Computed values

trigonal potassium oxide(0001) surface (space group P-3), 9.1 Å film; PBE+D3(BJ); calculated band gap: 0.33 eV
monoclinic AuAlC2N4 (space group C2/m); HSE06 hybrid DFT; calculated band gap: 3.28 eV
cubic RuGe(110) surface (space group Pm-3m), 12.7 Å film; r²SCAN+rVV10; calculated band gap: 0.00 eV [observed: bulk RuGe (B20 cubic, P213): band gap 0.15 eV (ceramic, electrical resistivity)]
orthorhombic InGa2P2As (space group Imm2); HSE06@PBE; calculated band gap: 1.50 eV
monoclinic sodium hydroxide(110) surface, 9.4 Å film; HSE06 hybrid DFT; calculated band gap: 4.26 eV
tetragonal Sr2TiSnO6 (space group I4/m); revTPSS; calculated band gap: 3.00 eV
α-cristobalite-like carbon dioxide (space group P41212); BLYP; calculated band gap: 6.67 eV
trigonal ordered Mg0.5Zn0.5Se(11-20) surface (space group P3m1), 6.2 Å film; revPBE+D3; calculated band gap: 2.46 eV